First-principles data

manganese orthovanadate in P-1 by vdW-DF-cx => net magnetic moment μ 1.15 μB/atom
Ba2ZrGeO6 in P4/mmm by MACE-MPA-0 (machine-learned potential) (remark: without LO-TO splitting) => ω_max(Γ) 668 cm-1
PGaO2S in P4mm by AFQMC => E_coh per atom 3.856 eV atom⁻¹
orthorhombic B19 nitinol by TPSS (remark: doubtful: it relaxed to a cell whose proportions differ from the given one's by over 8%) => calculated band gap Eg 0.00 eV [experimental value: TiNi (austenite, Pm-3m): band gap = 0 eV (metallic, no gap)]
Ce2N2S in P-3m1, on the lattice of Ce2N2Se by DD-RSH-CAM => calculated band gap Eg 2.36 eV
Re2CoGa in F-43m by MS2 => net magnetic moment μ 0.45 μB/atom
2H-tin disulfide, -1.6% biaxial strain in the (10-10) plane by BEEF-vdW (remark: without LO-TO splitting) => ω_max(Γ) 333 cm-1 [experimental value: unstrained SnS2 (P-3m1): highest zone-centre phonon = 339 cm⁻¹ (single crystal, room-temperature far-infrared reflectivity)]
HfZr2S2Se4 in P3m1, at 3 GPa by r²SCAN => calculated band gap Eg 0.48 eV